Calculated properties

According to BLYP, molybdenum tribromide (MoBr3) in R-3c (remark: not the ground state; doubtful: a missing or small moment may come from starting with too little spin, or none) has a magnetization M of 0.0 μB per atom.
At the optB86b-vdW level, CrRh2Sn in I4/mmm (+2% uniaxial strain along [110]) shows a magnetization M of 0.0 μB per atom.
At the GGA-PBEsol level, silver manganese aluminum telluride (AgMnAlTe3) in Cm (remark: not the ground state) shows a magnetization M of 0.8 μB per atom.
According to AM05, the V-Rh compound VRh in Pm-3m has a magnetization M of 0.8 μB per atom.
According to r²SCAN, alpha-oxygen in C2/m (at a pressure of 1.5 GPa) has a magnetization M of 1.0 μB per atom.
At the GGA-PBEsol level, the Ni-In-Cu compound NiInCu2 in I-4m2 (same cell size and shape as NiAgCu2) shows a magnetization M of 0.0 μB per atom.
According to HSE, the Ti-V-Zn compound TiVZn4 in F-43m (remark: not the ground state) has a magnetization M of 0.5 μB per atom.
According to LDA (VWN), L10 MnPt (uniaxial strain ∥ [001]: +1.6%, transverse dimensions constant) has a magnetization M of 0.0 μB per atom.
According to HSE, the Mn-Ga compound MnGa4 in Im-3m has a magnetization M of 0.0 μB per atom.
According to HSE, Ba2FeCd in R3m has a magnetization M of 0.0 μB per atom.
According to GGA-PBEsol, erbium scandium indium nitride (ErSc3In2N6) in P3m1 has a magnetization M of 0.2 μB per atom.
At the GGA-PBEsol level, the Ti-Ru-Ni-Al compound TiRuNiAl in F-43m (same cell size and shape as HfRuNiAl) shows a magnetization M of 0.0 μB per atom.
According to HSE, the Mn-Au-Ga compound MnAu2Ga in Fm-3m (uniaxial [110] strain of +1.2%) has a magnetization M of 1.1 μB per atom.
At the HSE12s level, ordered VS1.5Te0.5 in P3m1 (same cell size and shape as Ge2S3Te) shows a magnetization M of 0.4 μB per atom.
At the HSE level, Mn4SSeTe2 in R3m shows a magnetization M of 2.5 μB per atom.
At the LDA (VWN) level, the Y-Co-Ga compound Y3Co2Ga in P4/mmm (biaxially strained by -2.25% in the (001) plane) shows a magnetization M of 0.1 μB per atom.
At the TASK level, the Ti-Cu-Pd compound Ti2CuPd5 in I4/mmm ((001)-plane biaxial strain: -3.6%, cell clamped out of plane) shows a magnetization M of 0.1 μB per atom.
According to GGA-PBEsol, full-Heusler Co2FeGa (biaxially strained by +1.6% in the (001) plane) has a magnetization M of 1.2 μB per atom. As measured, unstrained Co2FeGa (Fm-3m) has a saturation moment per atom of 1.26 μB.
At the vdW-DF2 level, CuC4N2H4Cl2 in C2/m shows a magnetization M of 0.1 μB per atom.
According to BEEF-vdW, triclinic copper tungstate in P-1 (remark: not the ground state) has a magnetization M of 0.2 μB per atom.
According to DFT-LDA, the Fe-Pt-Al compound Fe2Pt2Al in C2/m has a magnetization M of 1.0 μB per atom.
According to TASK, the Y-Fe-Zn compound Y3Fe2Zn in P4/mmm has a magnetization M of 0.5 μB per atom.
At the GGA-PBEsol level, Fe5Ni in P4/mmm (-1.5% uniaxial strain along [001]) (remark: not the ground state) shows a magnetization M of 2.0 μB per atom.
At the r2SCAN+rVV10 level, HfRhCo4 in F-43m shows a magnetization M of 1.2 μB per atom.
According to PBEsol+SOC, iron silver oxide (Fe3Ag3O4) in R-3m (same cell size and shape as Ag3Au3O4) has a magnetization M of 1.1 μB per atom.
At the r²SCAN level, NiSnO2 in P63/mmc (remark: not the ground state) shows a magnetization M of 0.5 μB per atom.
According to DFT-LDA, FeRhSi2 in P4/mmm (on the lattice of FeCoSi2) has a magnetization M of 0.2 μB per atom.
According to r2SCAN+rVV10, C2CoN2S2 in C2/m has a magnetization M of 0.4 μB per atom.
At the DFT-LDA level, the Sr-Mn-Bi compound SrMn2Bi2 in I4/mmm (at a pressure of 0.5 GPa) shows a magnetization M of 0.0 μB per atom.
According to HSE, the V-Zn-Pt compound V2Zn5Pt in C222 has a magnetization M of 0.6 μB per atom.
According to GGA-PBEsol, the Sc-Ti-Al compound Sc2TiAl in Fm-3m has a magnetization M of 0.7 μB per atom.
According to DFT-LDA, nickel aluminum sulfide (NiAl2S4) in C2/m has a magnetization M of 0.0 μB per atom.